Crystal & Space group & System & Functional & Remark & Volume per atom [Å^3/atom] & measured \\
\hline
CaAuSb & P63mc & - & PET-OMat-S (machine-learned potential) & - & 25.5 & CaAuSb (P63/mmc): volume 23.85 Å³/atom (diffraction) \\
tetragonal Mg$_2$Ca$_6$CN & P4/mmm & - & CHGNet 0.3.0 (machine-learned potential) & - & 25.8 & - \\
cubic CdUBa$_2$O$_6$ & Fm-3m & - & HSE06 & - & 16.1 & - \\
Zr3PtPdNiAl3 & P-62m & - & r2SCAN & - & 17.1 & - \\
rhombohedral V$_2$PtGe$_4$ & R-3m & - & r²SCAN+rVV10 & - & 16.7 & - \\
sulvanite-type NbCu$_3$Te$_4$ & - & - & MACE-MPA-0 (machine-learned potential) & - & 27.9 & - \\
Ni12AlAgCu2 & P-1 & +3% biaxial strain in the (010) plane & EAM (force field) & - & 12.1 & - \\
Au2CuSn & Fm-3m & - & LDA & - & 16.9 & - \\
tetragonal TiHfSr$_2$O$_6$ & P4/mmm & under 2.5 GPa pressure & PBEsol & - & 12.7 & - \\
AuGeSb & F-43m & +1% uniaxial strain along [110] & r²SCAN-L & - & 24.0 & - \\
trigonal Bi$_4$Ag$_2$Mg$_2$Sr$_3$ & P-3m1 & -2.4% isotropic strain within the (0001) plane & PET-OMat-S (machine-learned potential) & - & 31.1 & - \\
trigonal TiLiNa$_2$Cl$_6$ & P-3m1 & - & SevenNet-0 (machine-learned potential) & - & 26.7 & - \\
tetragonal NiRhTa$_4$ & I422 & - & HSE12s & - & 16.1 & - \\
Se & Pm-3m & at 1.5 GPa & rSCAN & - & 21.9 & Se (P21/c) at ambient pressure: volume 29.81 Å³/atom (299 K, diffraction) \\
hexagonal Cu$_3$V & P6$_3$/mmc & - & HSE06 & not the ground state & 13.2 & - \\
monoclinic C$_{12}$H$_{12}$O$_4$ & C2/m & under 4.5 GPa pressure & HSE06+D3(BJ) & - & 7.3 & C12H12O4 (C2/m) at ambient pressure: volume 9.20 Å³/atom (293 K, diffraction) \\
monoclinic AlIn$_5$P$_6$ & Pm & +2.25% isotropic strain within the (010) plane & r2SCAN & - & 25.5 & - \\
rhombohedral LiH$_3$N$_3$C$_3$S$_3$Cl & R3m & - & HSE06 & - & 17.2 & - \\
cubic Cu$_4$I$_3$Cl & P-43m & -1.5% isotropic strain within the (001) plane & GFN1-xTB (tight binding) & - & 27.1 & - \\
tetragonal chromium(II) selenide (CrSe) & I-4m2 & - & PBEsol & - & 20.0 & CrSe (P63/mmc): volume 17.97 Å³/atom (diffraction) \\
trigonal Al$_2$TaTi$_3$N$_2$ & P-3m1 & P-3m1 site ordering, fraction of unlike pairs = 17% & PBEsol & - & 13.1 & - \\
tetragonal Al$_3$Cr$_4$Nb & P4/mmm & - & MACE-MPA-0 (machine-learned potential) & - & 14.5 & - \\
monoclinic CoFe$_4$Mn$_3$ & P2/m & under 5 GPa pressure & MEAM (force field) & - & 11.5 & - \\
Ge2Si5C & P3m1 & at 6 GPa & PBEsol & - & 17.0 & - \\
rhombohedral RhCdBr$_6$ & R-3 & - & vdW-DF-C09 & - & 24.9 & - \\
orthorhombic C$_2$N$_2$O & Cmce & - & r²SCAN+D3(BJ) & doubtful: two programs disagree under rVV10 & 16.5 & - \\
Cd4Hg2SeSTe4 & C222 & - & r2SCAN & - & 32.5 & - \\
MnFeCo3Ni3 & P4mm & - & PBEsol & - & 10.6 & - \\
orthorhombic InAg$_2$SbSe$_4$ & Ama2 & - & PBEsol & - & 27.9 & - \\
tetragonal MoTi$_2$Si$_2$ & P4/mbm & - & HSE06 & - & 14.6 & - \\
Al2Ga2SSe5 & P-3m1 & - & BEEF-vdW & - & 23.3 & - \\
SnI4 & I-42m & - & PBEsol+D3(BJ) & - & 39.5 & SnI4 (Pa-3): volume 46.07 Å³/atom (diffraction) \\